* Nb5Ge3 [I4/mcm], (211) surface: r²SCAN work function 4.26 eV
* hcp Tm, (10-10) slab: r²SCAN+rVV10 work function 3.48 eV; vs experimental value: Tm (P63/mmc): work function 3.1 eV (polycrystal, experimental value quoted from Rare Earth Metals and Alloys)
* IrAl3 [P63/mmc], (20-21) slab: r²SCAN work function 4.04 eV
* Ni3Sn-type Ti3In, (10-10) slab: r²SCAN+rVV10 work function 4.53 eV
* Hf5ZnSb3 [P63/mcm], (11-22) surface: r²SCAN work function 3.95 eV
* B2 ScCd [Pm-3m], (211) slab: r²SCAN work function 3.58 eV
* LaMg2P2 [P-3m1], (10-11) slab: r²SCAN work function 2.34 eV
* Mg6Pt [Cmcm], (101) slab: r²SCAN work function 3.54 eV
* Pt4B3 [C2/c], (10-1) surface: r²SCAN work function 5.13 eV
* ordered Ga0.25Al0.75 [Pm-3m], (221) slab: r²SCAN+rVV10 work function 4.18 eV
* La3Mg7Tl4 [Immm], (012) slab: r²SCAN work function 3.36 eV
* TiMoAs2 [P-3m1], (20-21) slab: r²SCAN work function 4.18 eV
* Mg3Au2Zn [Cmmm], (041) surface: r²SCAN work function 3.85 eV
* MnP-type NiGe, (111) slab, ISPIN = 1: r²SCAN work function 4.66 eV
* Dy5AuTl4 [P4/mmm], (105) surface: PBEsol work function 3.77 eV
* Hf2Pd3Zn [P-3m1], (10-12) slab: r²SCAN work function 4.04 eV
* Ti3C2 [R-3m], (0001) slab: r²SCAN work function 4.72 eV
* Ti3Mn [Immm], (010) slab, ISPIN = 1: r²SCAN work function 4.26 eV
* NbMo3 [Immm], (103) slab: r²SCAN work function 3.83 eV
* Y6BeSe5 [C2/m], (11-1) slab: r²SCAN work function 2.39 eV
* YNi5B2 [Immm], (103) slab, ISPIN = 1: r²SCAN work function 4.38 eV
* C15 ZrFe2, (311) slab: r²SCAN work function 3.86 eV
* WNi6Al [P4/mmm], (111) slab, ISPIN = 1: r²SCAN work function 4.80 eV
* Ca2Pt2Ge [C2/c], (111) surface: r²SCAN work function 2.61 eV